Sc4GaN5 (space group R-3m), substitutional In impurity at the Ga site (In_Ga), 1 in every 4 substituted
functional: DFT-PBEsol
length of lattice vector a: 3.158 angstrom
cell length c: 38.21 angstrom
⟨d⟩ from the doped site to its 6 NNs: 2.251 angstrom
relative change in volume per atom: 1.569 %

SnGe3S2Se6, isolated sheet
functional: PET-MAD-S 1.6 (machine-learned potential)
E_f: -0.2 eV per atom

L10 iron platinum(101) surface, slab thickness = 8.7 Å
functional: DFT-PBEsol
vacuum work function: 5.1 eV

zinc blende SnGe, neutral Sn self-interstitial (Sn_i), in the tin-rich limit, using a cell of 32 atoms
functional: DFT (r2SCAN)
formation energy E_f: 3.7 eV

Al2NP (space group R3m), neutral O interstitial (O_i), (0001) biaxial strain ε = -1.5% (indexed on the ordered crystal's axes), 28 atoms per cell
functional: DFT-PBEsol
largest atomic shift in the host crystal: 0.661 angstrom

CdAlGaS4 (space group I-4)
functional: PW91
direction-averaged hole mass mh (harmonic mean): 0.505 m_0

AgPb(110) surface (space group Pm-3m), slab thickness = 10.4 Å
functional: DFT-PBE
average distance from each atom to its closest neighbor: 3.098 angstrom
film thickness measured between the outermost atomic centers: 7.890 angstrom
shortest interatomic distance: 3.086 angstrom

Pb6SnSe7 (space group I4/mmm), neutral Pb self-interstitial (Pb_i), 28-atom host supercell, chemical potentials taken from the elemental phases
functional: WC
remark: doubtful: it includes the strain energy of another functional's geometry
formation energy E_f: 2.1 eV

alpha-titanium(0001) surface (space group P6_3/mmc), slab thickness = 9.2 Å
functional: DFT-PBEsol
electronic DOS in a window of about ±0.2 eV centered on the Fermi energy: 1.667 states/eV per atom

Cu (space group Fm-3m)
functional: MEAM (force field)
V/N: 12 A^3/atom
experimental value: volume 11.81 Å³/atom (diffraction)

GeHf2O6 (space group C222)
functional: DFT-PBE
remark: doubtful
direction-averaged hole mass mh (harmonic mean): 2.721 m_0

MgZnSiO4 (space group Imma), neutral O vacancy (V_O) (next to 1 Mg, 1 Si and 2 Zn), 28-atom host supercell, chemical potentials taken from the elemental phases
functional: DFT-PBEsol
formation energy E_f: 5.2 eV